{"compound": "orthorhombic Ba3AlAs3", "space_group": "Cmce", "system": "under biaxial strain of +1.5% in the (001) plane", "method": "PBEsol", "largest Al–ligand distance in the first coordination shell [Å]": 2.525, "lattice strain perpendicular to the (001) planes [%]": -0.767}
{"compound": "zinc-blende GaP", "space_group": "F-43m", "system": "-2% biaxial strain in the (110) plane", "method": "PW91", "calculated Eg [eV]": 1.3, "experiment": "unstrained GaP (F-43m): band gap = 2.26 eV (approximate)"}
{"compound": "CoZnTe2", "space_group": "R3m", "method": "PBEsol", "net spin moment [μB/atom]": 0.4}
{"compound": "baddeleyite-type hafnium oxide", "system": "pressurized to 6 GPa", "method": "PBEsol", "remark": "doubtful", "directional harmonic mean hole mass ⟨1/mh*⟩⁻¹ [m_0]": 2.068}
{"compound": "monoclinic CdMnSe2", "space_group": "Cm", "system": "under biaxial strain of -0.8% in the (010) plane", "method": "PET-OMat-S (machine-learned potential)", "E(ε) − E(0) [meV per atom]": 0.670, "avg. in-plane stress (+ = tension) [GPa]": -0.478}
{"compound": "fcc tungsten", "method": "PBE", "cell volume per atom [Å³ per atom]": 16, "experiment": "W (Im-3m): volume = 15.85 Å³/atom (298 K, diffraction)"}
{"compound": "WC-type chromium monocarbide", "space_group": "P-6m2", "method": "PBEsol", "remark": "without LO-TO splitting", "top zone-centre optical mode [cm⁻¹]": 631}
{"compound": "orthorhombic Au5CoSn2", "space_group": "Pmm2", "system": "pressurized to 2.5 GPa", "method": "PBEsol", "calculated Eg [eV]": 0.0}
{"compound": "indium monoselenide (InSe)", "system": "2D sheet, uniaxial ΔL/L0 = -1.6% along the in-plane direction orthogonal to a shortest lattice vector", "method": "HSE06@PBE", "ionisation energy [eV]": 6.4}
{"compound": "cubic carbon (C)", "space_group": "Fd-3m", "system": "under biaxial strain of -0.75% in the (111) plane", "method": "PBE", "remark": "without LO-TO splitting", "top zone-centre optical mode [cm⁻¹]": 1317, "experiment": "unstrained C (diamond, Fd-3m): highest zone-centre phonon = 1332 cm⁻¹ (single crystal, Raman)"}
{"compound": "trigonal Au2CuIn3", "space_group": "P-3m1", "method": "PBE", "cell volume per atom [Å³ per atom]": 22}
{"compound": "rhombohedral Ga2AsSb", "space_group": "R3m", "method": "PBEsol", "lattice parameter a [Å]": 4.169, "c-axis length [Å]": 40.82, "D_calc [g/cm3]": 5.449, "mean nearest-neighbor separation [Å]": 2.515}